Within PBEsol, DyTi$_2$InGa$_3$ [Fmm2, No. 42] (+1.8% shear deformation between [001] and [010]) (remark: doubtful: the cells may be in different spin or electronic states, so their differences needn't come from the stated change) is found to have an E$_{strain}$ of -0.968 meV atom⁻¹. B$_3$AlSb$_4$ [Amm2, No. 38] was studied in PBEsol, where its bulk modulus B equals 83 GPa. Cd$_5$ZnSSe$_5$ [P3m1, No. 156] ((0001)-plane biaxial strain: -3%) was studied in GW (G0W0@r2SCAN), where its computed lowest direct bandgap equals 1.459 eV. Within HSE06+D3(BJ), AgSb$_2$F$_{12}$ (silver(II) hexafluoroantimonate) [P$\bar{1}$, No. 2] ((001)-plane biaxial strain: +1.6%) (remark: doubtful: the average over energy may be far from the value at the Fermi level itself, and can even change the other way) is found to have a density of states N(E) averaged over approximately E$_F$ ± 0.4 eV of 0.170 states/eV per atom. LuZnSn2 [P4/nmm] was studied in HSE06, where its computed band-gap energy equals 0.00 eV. Sr$_3$As$_2$ (strontium arsenide) [P$\bar{3}$m1, No. 164] was studied in PBEsol, where its harmonic mean of the directional hole effective masses equals 0.256 m₀. Sr2MnTaO6 [Fm-3m] was studied in PBEsol (remark: doubtful: the cell is unstable against strain in DFT), where its longitudinal wave velocity of the polycrystalline aggregate equals 6.899 km s⁻¹, its isotropic aggregate V$_S$ equals 3.929 km s⁻¹ and its Debye characteristic temperature from elastic data equals 571.4 K. Within PBEsol+DMFT, yttrium ruthenate pyrochlore ((001)-plane biaxial strain: -1%) is found to have a highest long-lived on-site d-electron moment in the paramagnetic (PM) phase of 1.662 μB and a largest unscreened (instantaneous) d-shell local moment of 2.067 μB. Within GLLB-SC, H$_3$GaNF$_3$ [Aem2, No. 39] ((010) biaxial strain, ε$_∥$ = +2.25%, ε$_⊥$ = 0) is found to have a m$_e$* of 0.61 m₀. Hf$_4$Se$_5$S$_3$ [Pm, No. 6] (33% unlike-species pairs, Pm ordering) was studied in RS-DDH, where its computed lowest direct bandgap equals 1.208 eV. In the lab, AgNCO (Cmcm) shows an optical gap of 4.0 eV (optical). Within GW (G0W0@r2SCAN), AgNCO [Cmcm] is found to have a computed band-gap energy of 3.61 eV. Within r2SCAN, SbAlF$_6$ [R$\bar{3}$, No. 148] (remark: doubtful) is found to have a m$_e$* of 0.97 m₀.